Calculated properties

We ran MS-PBEl on Sn3SiGe4 (Amm2) and found that its density of states within about 0.2 eV of the Fermi level is 0.056 states/eV per atom.
When MnO (R3m) is calculated with TM, the largest spin moment on one atom is 4.169 μB. As measured, MnO (rhombohedrally distorted rocksalt, antiferromagnetic, Fm-3m) has an ordered moment of 4.55 μB (for Mn, 7.7 K, neutron powder diffraction).
We ran HSE06 hybrid DFT on ordered Zn0.4Cd0.6S0.2Se0.8 (Imm2, #44) (under biaxial strain of -0.75% in the (001) plane) and found that its computed band gap is 1.83 eV.
We ran OFR2 on ordered Au2Sn0.5Si0.5Bi2 (Pm, #6) (under biaxial strain of +0.75% in the (001) plane) and found that its density of states within about 0.2 eV of the Fermi level is 0.473 states/eV per atom.